formula & space group & case & lab value & functional & V/N [Å^3/atom] \\
\hline
Ti4C3N & R-3m, rhombohedral & +0.75% (0001) biaxial strain & - & PBE & 10.1 \\
Ge5Si11 & Pm, monoclinic & -2% (010) biaxial strain & - & Tersoff (force field) & 20.2 \\
Mo6PtAl & Pm-3 & - & - & r2SCAN & 15.4 \\
lanthanum hexaboride & Pm-3m, cubic & - & volume 10.26 Å³/atom (diffraction) & r2SCAN & 10.2 \\
zirconium trichloride & P-31m, trigonal & - & ZrCl3 (C2/m): volume 40.84 Å³/atom (diffraction) & PBE+D3(BJ) & 24.1 \\
Ga3PAsSb & Imm2 & - & - & PET-OMat-S+D3(BJ) (machine-learned potential) & 23.8 \\
GeCO4 & P21, monoclinic & - & - & PBEsol & 10.2 \\
ScSb3Se4Te2 & R3m & - & - & PBE+D3(BJ) & 27.2 \\
Pt4Pd & R-3m, rhombohedral & +1.6% (0001) biaxial strain & - & PET-MAD-S 1.6 (machine-learned potential) & 15.5 \\
titanium monosilicide & Cmmm, orthorhombic & initial space group Cmmm & - & PBE & 14.6 \\
YSc2InN4 & I-4m2, tetragonal & [110] axis strained uniaxially by -1% & - & LDA & 12.0 \\
HfSiO4 & F-43m & -2.4% biaxial strain in the (001) plane & unstrained HfSiO4 (I41/amd): volume 10.73 Å³/atom (diffraction) & PBEsol & 22.8 \\
RhPt & P4/mmm, tetragonal & +1.6% (110) biaxial strain & - & CHGNet 0.3.0 (machine-learned potential) & 15.1 \\
Pb2Si & Imm2 & - & - & PBEsol & 33.9 \\
InAl3O6 & R3, rhombohedral & -2% (0001) biaxial strain & - & PBEsol+D3(BJ) & 9.1 \\
PbAl2TiO6 & R32 & at 6 GPa & - & PBE & 10.2 \\